[r2SCAN] Ca3Hf2ZrN6 (C2/m): atomic volume = 13.1 Å^3/atom
[r2SCAN] CdGeN2 (R-3m): atomic volume = 16.4 Å^3/atom
[r2SCAN+rVV10] PbClI (P3m1), fixed CaClI cell: lowest optical-branch frequency at the BZ center (negative for an imaginary mode) = 71.02 cm⁻¹
[MACE-MPA-0 (machine-learned potential)] NiMo (Pmma) (remark: without LO-TO splitting): highest Γ-point phonon frequency = 201 cm⁻¹
[PBEsol] CuNiSc (Cmcm): density of states within about 0.2 eV of the Fermi energy = 0.747 states/eV per atom, Hill-averaged shear modulus G_H = 43.52 GPa, Hill-averaged Young's modulus = 117.4 GPa, intraband plasma frequency ω_p (isotropic average) = 4.128 eV, directionally averaged resistivity–mean free path product = 10.47 10⁻¹⁶ Ω m², Poisson's ratio from the Hill-averaged bulk and shear moduli = 0.348
[r2SCAN] Ta2Cr2C3 (C2/m), +1% equibiaxial strain in (010) (remark: without LO-TO splitting): highest Γ-point phonon frequency = 735 cm⁻¹
[LDA] Ti3AlC (Pm-3m), +2.4% biaxial strain in the (001) plane: lowest optical-branch frequency at the BZ center (negative for an imaginary mode) = 210.5 cm⁻¹
[HSE06] ZnMgO2 (I41/amd), -0.75% equibiaxial strain in (001): calculated direct band gap = 4.848 eV [measured: ZnMgO2 (alloy, P63mc): band gap = 4.5 eV (film)]
[PBEsol] Ni3Ti4 (P6/mmm): elastic modulus C33 = 279.5 GPa, elastic modulus C44 = 59.63 GPa, Poisson's ratio from the Hill-averaged bulk and shear moduli = 0.285, aggregate compressional wave velocity V_P = 6.563 km/s, transverse elastic wave velocity in the polycrystal = 3.598 km/s, θ_D from the mean sound velocity = 504.2 K
[SevenNet-0 (machine-learned potential)] Al2RbKS4 (Pm): atomic volume = 32.4 Å^3/atom
[r2SCAN+D3(BJ)-ATM] Au2Ag2CsRbP2 (C2): ΔE_f = -0.32 eV per atom
[r2SCAN+rVV10] ZnMoNb2 (P4/mmm): ΔE_f = -0.09 eV per atom